First-principles data

Crystal  Symmetry  System  Theory  Remark  Result  experiment
GaInO3 II  -  under 1.5 GPa pressure  GGA-PBEsol  -  reciprocal of the direction-averaged inverse hole effective mass 1.570 m_0  -
YTaO4  P-4m2  -  LDA  -  cell volume per atom 10.9 Å3/atom  YTaO4 (P2/c): volume 12.25 Å³/atom (diffraction)
Ni4GeSi3  Pm  +0.8% uniaxial strain along [001]  GGA-PBE  -  cell volume per atom 12.6 Å3/atom  -
alpha-aluminum fluoride  -  -  GGA-PBEsol  -  B_0 38 GPa  bulk modulus 53.06 GPa (powder, 295 K, diamond-anvil X-ray diffraction)
CsCl-type AlSc  -  +2.4% biaxial strain parallel to (001), zero out-of-plane strain  GGA-PBEsol  -  average nearest-neighbor distance 2.941 Å; shortest Al–neighbor distance in the first coordination shell 2.941 Å; longest Al–neighbour distance in the first coordination sphere 2.941 Å  -
CuPt-ordered In0.5Ga0.5As  R3m, No. 160  +1.2% (0001) biaxial strain  PET-OMat-S (machine-learned potential)  -  strain energy 2.719 meV/atom; average in-plane stress (tensile positive) 1.328 GPa  -
ordered Mo0.25W0.75Se1.5Te0.5  -  ultrathin sheet, uniaxial ΔL/L_0 = +2% along the in-plane direction orthogonal to a shortest lattice vector  HSE06@PBE  -  calculated direct gap E_g,dir 1.820 eV  -
Ge2MgO7Sn  C2, No. 5  -  MACE-MPA-0 (machine-learned potential)  -  shear modulus (VRH average) 49.19 GPa; Hill-averaged Young's modulus 131.4 GPa; Poisson's ratio (Hill) 0.335; longitudinal wave velocity of the polycrystalline aggregate 6.434 km/s; speed of sound (shear waves, polycrystal) 3.202 km/s; Debye temperature from elastic constants 459.8 K  -
C5NSc6  C2/m, No. 12  -  PET-OMat-S (machine-learned potential)  -  shear modulus (VRH average) 62.01 GPa; Hill-averaged Young's modulus 166.0 GPa  -
ordered W0.25Mo0.75S1.5Se0.5  Pm, No. 6  +0.5% strain applied along the [010] axis  GFN1-xTB (tight binding)  doubtful: it relaxed to a cell whose proportions differ from the given one's by over 8%  CBM effective mass 0.89 m_0  -
bismuth  Pmma, No. 51  P2/m before relaxation  r²SCAN+D3(BJ)  doubtful: it includes the strain energy of another functional's geometry  total-energy difference E − E_Pmma 0.020 meV/atom  -
As2CoRb2  Cmcm, No. 63  -  GGA-PBE  -  cell volume per atom 30.3 Å3/atom  -